Simulation summary

With HSE06, we obtain for a neutral Ni-on-Bi antisite defect in Ni2In2Bi (P3m1) (30-atom cell) a density of states within about 0.4 eV of the Fermi level of 0.363 states/eV per atom. With r2SCAN+SOC, we obtain for Cu2Sn (P4/nmm) (remark: doubtful) a density of states within about 0.4 eV of the Fermi level of 0.305 states/eV per atom. Calculations on AuSbTe2 (Cmmm) with r2SCAN+SOC yield a density of states within about 0.4 eV of the Fermi level of 0.459 states/eV per atom. With HSE06, we obtain for Zn substituting for In in In2AlTe4 (I-42m) (1 in 8) a density of states within about 0.4 eV of the Fermi level of 0.279 states/eV per atom. Calculations on a neutral C-on-N antisite defect (next to 5 Nb and 1 Ta) in Ta2Nb4CN5 (C2/m) (36-atom cell) with optB88-vdW yield a density of states within about 0.4 eV of the Fermi level of 0.308 states/eV per atom. Calculations on Mg14NbCu (P-6m2) with HSE06 yield a density of states within about 0.4 eV of the Fermi level of 0.381 states/eV per atom. Calculations on TiCo2Al2 (R3m) with PBEsol yield a density of states within about 0.4 eV of the Fermi level of 1.000 states/eV per atom, a spin polarisation near the Fermi level of -14.67 % and a largest spin moment on one atom of 0.710 μB. With GFN1-xTB (tight binding), we obtain for Zn at the B position (next to 3 As and 1 P) in B4NP2As (Cm) (1 in 16) a density of states within about 0.4 eV of the Fermi level of 0.072 states/eV per atom. With HSEsol, we obtain for Ba at the Sr position (20-fold site) in SrCu3 (C2/m) (1 in 9) a density of states within about 0.4 eV of the Fermi level of 0.371 states/eV per atom. Calculations on Al at the In position (site 1 of 2) in YZnIn6 (P4/mmm) (1 in 24) with PBEsol yield a density of states within about 0.4 eV of the Fermi level of 0.480 states/eV per atom. Calculations on Hf2TaMoGe2 (Pmc21) with LDA yield a density of states within about 0.4 eV of the Fermi level of 0.305 states/eV per atom. With r2SCAN, we obtain for a neutral Au vacancy (site 4 of 4) in Au4CuInSn6 (R3) (24-atom cell) a density of states within about 0.4 eV of the Fermi level of 0.387 states/eV per atom. With HSEsol, we obtain for a neutral Al-on-Pt antisite defect (4-fold site) in Sr2Pt3PdAl4 (P-4m2) (30-atom cell) a density of states within about 0.4 eV of the Fermi level of 0.407 states/eV per atom. With r2SCAN+SOC, we obtain for Cu substituting for Mo in MoIr3 (P63/mmc) (1 in 6) a density of states within about 0.4 eV of the Fermi level of 0.585 states/eV per atom. Calculations on Fe6Co5NiPt2 (Amm2) with PBEsol yield a density of states within about 0.4 eV of the Fermi level of 0.995 states/eV per atom, a spin polarisation near the Fermi level of -52.78 %, a largest spin moment on one atom of 2.775 μB and an energy of mixing from Fe3Co3Pt and Fe3Ni3Pt in the I4mm structure of 14.83 meV/atom. Calculations on hexagonal MnCoGe (P63/mmc) with r2SCAN yield a density of states within about 0.4 eV of the Fermi level of 0.467 states/eV per atom, a spin polarisation near the Fermi level of -8.04 % and a largest spin moment on one atom of 3.657 μB. Experiment gives it an ordered moment of 2.4 μB (hexagonal Ni2In-type, for Mn, NMR).